formula & space group & method & volume [Å³/atom] & experiment \\
\hline
Gd3Pd3Cd2Sn & Amm2, #38 & PET-OMat-S (machine-learned potential) & 23 & - \\
cotunnite hafnium oxide & Pnma, #62 & r²SCAN & 10 & HfO2 (P21/c): volume = 11.53 Å³/atom (diffraction) \\
BaSr3Ni2H8 & Amm2, #38 & PET-OMat-S (machine-learned potential) & 15 & - \\
Co3PdNi2 & P-6m2, #187 & PET-OMat-S (machine-learned potential) & 12 & - \\
AcBr2I & Cmcm, #63 & HSE & 35 & - \\
K2SnBr4 & C2/m & GGA-PBEsol & 34 & - \\
Cs2AlHF4 & P4/mmm, #123 & HSE & 21 & - \\
magnesium cyanamide (MgCN2) & I-42d, #122 & r²SCAN & 14 & - \\
Pt4Ni3PdAu4Ga4 & I4mm, #107 & HSE12s & 14 & - \\
Cs2MgPbAs2 & P-4m2, #115 & GGA-PBEsol & 34 & - \\
Sc3CuZnCd2Si2 & Amm2, #38 & SevenNet-l3i5 (machine-learned potential) & 18 & - \\
PbCdI4 & C2/m & HSE06+D3 & 41 & - \\
ZrAg5 & P4/mmm, #123 & EAM (force field) & 18 & - \\
W3Ta2MoAl2 & Pm, #6 & EAM (force field) & 17 & - \\
NaAg4Cl5 & I4/mmm, #139 & r²SCAN & 21 & - \\
NiAgZn4 & C2/m & r2SCAN+rVV10 & 13 & - \\
NbAg & Pm-3m & r2SCAN-L & 18 & - \\
Ti & P6/mmm & r²SCAN & 17 & Ti (P63/mmc): volume = 17.66 Å³/atom (diffraction) \\
NbAsSe & Immm, #71 & r2SCAN+SOC & 19 & - \\
SrFe2NAs & Cmcm, #63 & r²SCAN & 14 & - \\
Mn2Fe2Ni & Cm, #8 & MACE-MPA-0 (machine-learned potential) & 11 & - \\
CaPdMnGe2 & I-4m2, #119 & SevenNet-0 (machine-learned potential) & 19 & - \\
Al4N2PSb & Amm2, #38 & r²SCAN & 16 & - \\
La2AgAuSi2 & C2/m, #12 & HISS & 23 & - \\